Compound  Space group  System  lab value  Method  Remark  Result
TiMoN2  P-6m2  P-6m2 order with 12% unlike pairs  -  GGA-PBE  -  lattice parameter a 2.882 Å; c lattice constant 11.05 Å; density 7.178 g/cc; ⟨dNN⟩ 2.152 Å
Bi2OSCl2  P-4m2  -  -  DFT-LDA  -  conduction-band effective mass 0.27 m_0
Al3P2As  P3m1  +1.5% biaxial strain in the (10-10) plane  -  PET-MAD-S 1.6 (machine-learned potential)  without LO-TO splitting  top zone-centre optical mode 427 cm⁻¹
B2 ruthenium monoaluminide  Pm-3m  biaxial ε∥ = +3%, (001) plane  unstrained RuAl (CsCl type (B2), Pm-3m): density = 7.87 g/cm³ (theoretical density)  GGA-PBEsol  -  density 7.801 g/cc; ⟨dNN⟩ 2.608 Å; minimum first-shell coordination distance d_min of Ru 2.608 Å; maximum first-shell Ru–neighbour separation r_max 2.608 Å; relative change in the (001) interplanar spacing -2.546 %
InSbSe2Te  R3m  -  -  PBE+D3(BJ)  without LO-TO splitting  top zone-centre optical mode 189 cm⁻¹
MgAg2  P63/mmc  -  -  PET-OMat-S (machine-learned potential)  -  ΔE relative to Fd-3m -4.21 meV per atom
zirconium(IV) carbide  P6_3/mmc  pressurized to 15 GPa  -  GGA-PBE  -  calculated band gap Eg 0.0 eV
ordered In0.5Ga0.5Bi  P3m1  -  -  GGA-PBE  -  formation enthalpy 0.0 eV per atom
indium gallium aluminum phosphide (InGaAl2P4)  R3m  -  -  GGA-PBEsol  -  lattice parameter a 3.931 Å; c lattice constant 38.64 Å; density 3.491 g/cc; ⟨dNN⟩ 2.380 Å; minimum first-shell coordination distance d_min of Al 2.350 Å; maximum first-shell Al–neighbour separation r_max 2.392 Å
ordered ZnSe0.4Te0.6  I-4m2  -1.5% strain applied along the [001] axis  -  DFT-LDA  -  mean atomic volume 25 Å3/atom
phosphorus(III) iodide  -  2D sheet  -  PW91  -  wavenumber of the lowest-lying optical phonon at the Brillouin zone centre (negative if imaginary) -41.40 cm⁻¹
MgZn2O3  Cm  -  -  GGA-PBE  doubtful: it includes the strain energy of another functional's geometry  configurational energy (Imm2 ordering taken as zero) 0.761 meV per atom
CdZnIn4O8  F-43m  -  -  DFT-LDA  -  conduction-band effective mass 0.16 m_0
lithium manganese chloride (Li2MnCl4)  Fmmm  biaxial ε∥ = -1.5%, (001) plane  -  GGA-PBE  -  lattice parameter a 7.156 Å; b lattice parameter 7.158 Å; c lattice constant 10.64 Å; density 2.566 g/cc; ⟨dNN⟩ 2.515 Å; minimum first-shell coordination distance d_min of Li 2.536 Å
YAlO3  I4/mcm  -  -  r²SCAN  -  ΔE relative to R-3c 18.67 meV per atom
intermetallic AuAgIn  R3m  -  -  r²SCAN  -  near-Fermi-level density of states (DOS, window half-width ≈ 0.2 eV) 0.330 states/eV per atom
CuPt-ordered InP0.5As0.5  -  -  -  GGA-PBEsol  -  C44 25.20 GPa; Poisson's ratio νH in the Hill approximation 0.293; Vickers hardness (empirical model) 4.319 GPa; speed of sound (longitudinal, polycrystalline) 4.338 km/s; transverse acoustic velocity vT in polycrystalline form 2.346 km/s; Debye temperature ΘD from the average sound velocity 260.5 K
tetragonal rutile vanadium(IV) oxide  -  biaxial ε∥ = +0.5%, (001) plane  -  SCAN  doubtful  near-Fermi-level density of states (DOS, window half-width ≈ 0.2 eV) 0.856 states/eV per atom
CuSiSb2  P4/mmm  -  -  GGA-PBE  doubtful  avg. Fermi velocity vF 10.17 10⁵ m/s
potassium lanthanum titanium oxide (KLaTi2O6)  Fm-3m  -  -  GGA-PBE  -  conduction-band effective mass 0.57 m_0
Zr6Al2CO  C2/m  -  -  GGA-PBEsol  -  minimum first-shell coordination distance d_min of C 2.274 Å; maximum first-shell C–neighbour separation r_max 2.278 Å
ordered Sc0.5In0.5N  C2/m  -  -  PET-OMAD-S (machine-learned potential)  -  formation enthalpy -0.9 eV per atom
aluminium arsenide  -  -  volume = 22.67 Å³/atom (diffraction)  GGA-PBE  -  mean atomic volume 24 Å3/atom
yttrium scandium indium nitride (Y2ScInN4)  Cccm  -  -  GGA-PBE  -  formation enthalpy -1.2 eV per atom